Compound & Symmetry & Case & Method & Remark & Result & observed \\
\hline
Al₂CaIn₂ & Imm2, #44 & on the lattice of BaIn2Al2 & DFT-PBEsol & - & near-Fermi-level density of states (DOS, window half-width ≈ 0.2 eV) 0.297 states/eV per atom & - \\
InN₂Sc & P4/mmm, #123 & - & DFT-PBE & doubtful & hole conductivity effective mass (directional harmonic mean) 0.538 mₑ & - \\
hexagonal close-packed Ta & - & - & DFT-r2SCAN & - & near-Fermi-level density of states (DOS, window half-width ≈ 0.2 eV) 1.252 states/eV per atom & - \\
BiF₆NaRb₂ & P4/mmm, #123 & - & PET-MAD-S 1.6 (machine-learned potential) & - & formation energy from the elements -2.80 eV atom⁻¹ & - \\
CoO₄Rh₂ & Fd3̄m, #227 & +2% biaxial strain in the (001) plane & MACE-MPA-0 (machine-learned potential) & - & strain energy 4.871 meV per atom; mean in-plane stress (negative in compression) 3.497 GPa & - \\
Mn₂NiPt & Pmmm, #47 & - & PET-OMat-S (machine-learned potential) & - & lowest Γ-point phonon frequency excluding acoustic modes (imaginary reported as negative) 129.0 1/cm & - \\
Ag3Zn3Si2 & Pmm2 & - & DFT-PBE & - & formation energy from the elements 0.18 eV atom⁻¹ & - \\
Cl₃HgK & Pm3̄m, #221 & - & DFT-PBEsol & - & bulk modulus 34 GPa & - \\
Co₂Fe₅NiPt₂ & P4/mmm, #123 & +2% uniaxial strain along [110], other dimensions held & DFT-PBEsol & - & near-Fermi-level density of states (DOS, window half-width ≈ 0.2 eV) 0.820 states/eV per atom; spin polarization near the Fermi level -56.38 %; highest spin moment of any atom 2.788 μ_B; axial stress under uniaxial loading (tensile positive) 6.040 GPa & - \\
LaScO3 & P3m1 & - & DFT-PBE & - & average electron effective mass 1.04 mₑ & - \\
GeSb₂Te₄ & R3m, #160 & - & r²SCAN+rVV10 & - & V/N 31.1 Å³ per atom & - \\
Ga₄LaRh₆Y & P6/mmm, #191 & - & PET-OMat-S (machine-learned potential) & without LO-TO splitting & highest-frequency Γ mode without LO–TO splitting 313 1/cm & - \\
SeS & P1 & P1 order with 33% unlike pairs & optB86b-vdW & - & calculated band gap 1.07 eV & - \\
I₂NbO & C2, #5 & - & MACE-MPA-0+D3(BJ) (machine-learned potential) & - & V/N 27.6 Å³ per atom & - \\
GaInSSe & - & isolated sheet, +1.5% biaxial strain in its plane & PET-OMat-S+D3(BJ) (machine-learned potential) & - & lowest Γ-point phonon frequency excluding acoustic modes (imaginary reported as negative) 40.85 1/cm & - \\
MnGa2O4 & Fd-3m & - & optB86b-vdW+U & doubtful & hole conductivity effective mass (directional harmonic mean) 1.330 mₑ & - \\
HfMoSe₂Te₂ & P2/m, #10 & - & MACE-MPA-0 (machine-learned potential) & - & bulk modulus 27 GPa & - \\
tolbachite (CuCl2) & C2/m & - & DFT (LDA) & - & highest spin moment of any atom 0.001 μ_B & ordered moment 0.5 μB (monoclinic layered, for Cu, 2 K, neutron powder diffraction) \\
CdS₄SeZn₄ & R3m, #160 & - & MACE-MPA-0 (machine-learned potential) & - & formation energy from the elements -0.74 eV atom⁻¹ & - \\
MgCu2 & Fd-3m & - & DFT-PBE & - & near-Fermi-level density of states (DOS, window half-width ≈ 0.2 eV) 0.414 states/eV per atom & - \\
Mo₃Ni₂RuSi₃ & P3m1, #156 & - & DFT-PBEsol & - & near-Fermi-level density of states (DOS, window half-width ≈ 0.2 eV) 0.312 states/eV per atom & - \\
AlInN₂ & R3m, #160 & - & DFT-PBEsol & - & calculated minimum direct band gap 0.809 eV & Al0.5In0.5N (alloy, wurtzite, P63mc): optical gap 2.56 eV (film, sputtered on sapphire, degenerate n-type 10^20-10^21 cm-3, Burstein-Moss shifted) \\
CaI₂ & Pnnm, #58 & +0.8% uniaxial strain along [010] & DFT-r2SCAN & - & lowest Γ-point phonon frequency excluding acoustic modes (imaginary reported as negative) 31.54 1/cm; average electronic part of the relative permittivity 3.550; orientationally averaged refractive index in the long-wavelength limit 1.884 & unstrained CaI2 (P-3m1): refractive index 1.8 (at 410 nm) \\
B2 MnPt & - & - & DFT (LDA) & not the ground state; doubtful & near-Fermi-level density of states (DOS, window half-width ≈ 0.2 eV) 0.761 states/eV per atom & - \\